First-principles data

CoCl2 (Cmce, orthorhombic) / DFT-PBE / cell volume per atom 24 Å³ per atom [measured: CoCl2 (R-3m): volume 21.09 Å³/atom (diffraction)]
PdCoSr3O5 (C222_1, orthorhombic) / r2SCAN+U / cell volume per atom 16 Å³ per atom
Cr2BeO7 (I4_1, tetragonal) / r2SCAN+U / cell volume per atom 27 Å³ per atom
PaCa2Si6 (P-3m1, trigonal) / anisotropic Eliashberg theory in PBEsol / superconducting critical temperature T_c (anisotropic Migdal–Eliashberg) 0.0 K
ZrKSe2 (R-3m, rhombohedral) / DFT-HSE06 / ΔE_f -1.5 eV/atom
PtLaGe (I4_1md, tetragonal) / DFT-r2SCAN / transport spin polarisation P_t (negative for minority spin) 0.0 %
TlSbO3 (R-3) / DFT-HSE06 / calculated bandgap 3.5 eV
Sn2Hf5S12 (C2/m, monoclinic) / DFT-PBE / calculated minimum direct band gap 0.59 eV
Li7N2Cl (Imm2) / r2SCANh / cell volume per atom 10 Å³ per atom
TbCrO4 (I41/amd) / r2SCAN+U / ΔE_f -2.8 eV/atom
SnAu4Gd (F-43m, cubic) / DFT-r2SCAN / highest magnetic moment on any atom 7.08 Bohr magnetons / magnetic polarization J 0.00 T / abs((N_↑ − N_↓)/(N_↑ + N_↓)) at E_F 0.0 % / ferromagnetic stabilization energy relative to the lowest competing magnetic order -6 meV per magnetic atom
ordered BSe0.25S0.75 (R-3m, rhombohedral) / DFT-r2SCAN / electronic contribution to the dielectric constant from r2SCAN 5.76